| crystal | symmetry | case | method | remark | result | lab value |
|---|---|---|---|---|---|---|
| Sc4CSeS2 | Cmmm | - | PET-MAD-S 1.6 (machine-learned potential) | - | average volume per atom 17.1 Å3/atom | - |
| tetragonal SrBe$_2$N$_2$ | I4/mcm | (101) facet, film thickness 8.9 Å | r2SCAN+rVV10 | - | computed E$_g$ 2.02 eV | - |
| monoclinic NaPSe$_3$ | C2/m | (010) facet, film thickness 11.5 Å | hybrid DFT (HSE06) | - | ionization energy 5.06 eV | - |
| monoclinic In$_2$SbAsSn$_2$S$_2$ | Pm | - | SevenNet-l3i5 (machine-learned potential) | - | energy of mixing ΔE$_{mix}$ (reference states: InSbSnS and InAsSnS, both in space group R3m) -0.718 meV atom⁻¹ | - |
| skutterudite CeFe4As12 | - | neutral interstitial N, simulation box of 34 atoms | DFT (PBEsol) | - | net spin magnetic moment per cell 0.966 Bohr magnetons; highest spin magnetic moment among all atomic sites 0.173 Bohr magnetons | - |
| NbZnGa | P4/nmm | (100) surface, 3.7 Å film | hybrid DFT (HSE06) | doubtful | mean density of states in a window of roughly ±0.2 eV centred on E$_F$ 0.519 states/eV per atom | - |
| monoclinic Zr$_2$InN | P2$_1$/m | carbon substituting for nitrogen, 1-in-8 replacement | hybrid DFT (HSE06) | - | mean density of states in a window of roughly ±0.4 eV centred on E$_F$ 0.418 states/eV per atom | - |
| tetragonal LiCu$_2$TaSe$_4$ | P-42m | - | DFT (LDA) | doubtful | hole effective mass (harmonic mean over directions) 0.642 m₀ | - |
| tetragonal NaAuC$_2$ | P4/mmm | (110) facet, film thickness 7.9 Å | DFT (LDA) | - | ionization energy 5.61 eV | - |
| monoclinic Ta$_2$W$_4$Mo | Cm | (010) facet, film thickness 4.5 Å | r2SCAN+SOC | - | vacuum work function 4.63 eV | - |
| orthorhombic TiPdAu$_2$ | Pmmn | (001) facet, film thickness 9.9 Å | DFT (LDA) | - | vacuum work function 4.81 eV | - |
| rhombohedral barium cerate | - | (11-20) facet, film thickness 6.2 Å | hybrid DFT (HSE06) | - | computed E$_g$ 4.17 eV | bulk BaCeO3 (Pnma): optical gap 4.1 eV (at an unstated temperature, by optical absorption spectroscopy) |
| monoclinic KV$_5$S$_8$ | C2/m | neutral vanadium vacancy (site 1 of 3), 28-atom simulation cell, with respect to the elemental phases | DFT (r2SCAN) | doubtful | defect formation enthalpy ΔH$_f$ 3.67 eV | - |
| orthorhombic cadmium selenate | Pmn2$_1$ | (100) facet, film thickness 13.1 Å | MACE-MPA-0+D3(BJ) (machine-learned potential) | - | E$_{surf}$ 0.56 J/m2 | - |
| delafossite CuInO2 | R-3m | Mn substituting for Cu, 1 in 7 | PBEsol+DMFT | - | maximum dynamically screened moment of a d shell in the paramagnetic state 4.703 Bohr magnetons; maximum instantaneous local moment of a d shell 4.736 Bohr magnetons | - |
| cubic TmAl$_3$ | Pm-3m | (111) facet, film thickness 4.8 Å | DFT (r2SCAN) | - | mean density of states in a window of roughly ±0.2 eV centred on E$_F$ 1.865 states/eV per atom; spin polarization near E$_F$ -54.45 %; highest spin magnetic moment among all atomic sites 1.493 Bohr magnetons | - |
| rhombohedral CsRbScAgF$_6$ | R3 | - | hybrid DFT (HSE06) | - | m$_e$* 0.57 m₀ | - |
| monoclinic MgLu$_2$TiO$_6$ | P2$_1$/c | (010) facet, film thickness 8.3 Å | DFT (r2SCAN) | - | ionization energy 6.20 eV | - |
| orthorhombic SrCaAuN | Cmcm | (110) facet, film thickness 10.8 Å | DFT (LDA) | - | CBM depth below vacuum 2.65 eV | - |
| orthorhombic Pd$_2$In | Pnma | (010) facet, film thickness 6.3 Å | MS-B86bl | doubtful: it includes the strain energy of another functional's geometry | E$_{surf}$ 1.27 J/m2 | - |
| monoclinic SrBi$_2$O$_4$ | C2/m | lutetium substituting for strontium, 1-in-4 replacement | PET-OMat-S+D3(BJ) (machine-learned potential) | - | substitution energy E$_{sub}$ -1.94 eV | - |
| orthorhombic Ag$_2$SnTe$_3$ | Cmc2$_1$ | (110) facet, film thickness 20.2 Å | GAM | doubtful: it includes the strain energy of another functional's geometry | E$_{surf}$ 0.19 J/m2 | - |
| tetragonal AgInGeO$_4$ | I-4 | (100) facet, film thickness 5.4 Å | SOGGA | - | CBM depth below vacuum 5.68 eV | - |
| tetragonal Mg$_4$Co | I4/m | lithium substituting for magnesium, 1-in-20 replacement | SOGGA | - | substitution energy E$_{sub}$ 0.27 eV | - |
| Cr$_2$Mn | - | slab cut parallel to the (0001) plane, slab thickness ca. 12 Å, Miller indices {111} in the underlying cubic lattice, Mo substitution at the outermost Cr positions | DFT (PBEsol) | - | mean density of states in a window of roughly ±0.2 eV centred on E$_F$ 1.199 states/eV per atom; spin polarization near E$_F$ 21.51 %; highest spin magnetic moment among all atomic sites 0.888 Bohr magnetons | - |
| Sc4GaN5 | Immm | - | SCAN+rVV10 | doubtful: it includes the strain energy of another functional's geometry | E$_{form}$ -1.83 eV/atom | - |
| Ba2GeBi2 | C2/m | (010) surface, 6.9 Å film | DFT (PBEsol) | - | E$_{surf}$ 0.54 J/m2 | - |
| β-molybdenum digermanide | I4/mmm | - | DFT (r2SCAN) | - | E$_{form}$ -0.10 eV/atom | - |
| 6H-zinc sulphide | - | rhodium substituting for zinc (site 2 of 3), 1-in-18 replacement | DFT (LDA) | - | net spin magnetic moment per cell 2.997 Bohr magnetons; highest spin magnetic moment among all atomic sites 1.433 Bohr magnetons | - |
| tetragonal YScIn$_2$N$_4$ | I-4m2 | (100) facet, film thickness 7.1 Å | N12-SX | - | computed direct band gap 2.054 eV | - |
| monoclinic Ba$_3$Cu$_6$Si$_2$Ge | C2/m | - | SevenNet-l3i5 (machine-learned potential) | - | Voigt–Reuss–Hill shear modulus 21.87 GPa; Hill Young's modulus E$_H$ 58.18 GPa; max. Γ phonon freq. (computed cell) 339.5 cm-1; energy of mixing ΔE$_{mix}$ (reference states: BaCu$_2$Si and BaCu$_2$Ge, both in space group R-3m) -1.727 meV atom⁻¹; polycrystalline Poisson's ratio ν (Hill average) 0.330; longitudinal wave velocity of the polycrystalline aggregate 3.849 km/s | - |
| Ta4CrRh | P2/m | - | AM05 | - | mean density of states in a window of roughly ±0.4 eV centred on E$_F$ 0.672 states/eV per atom | - |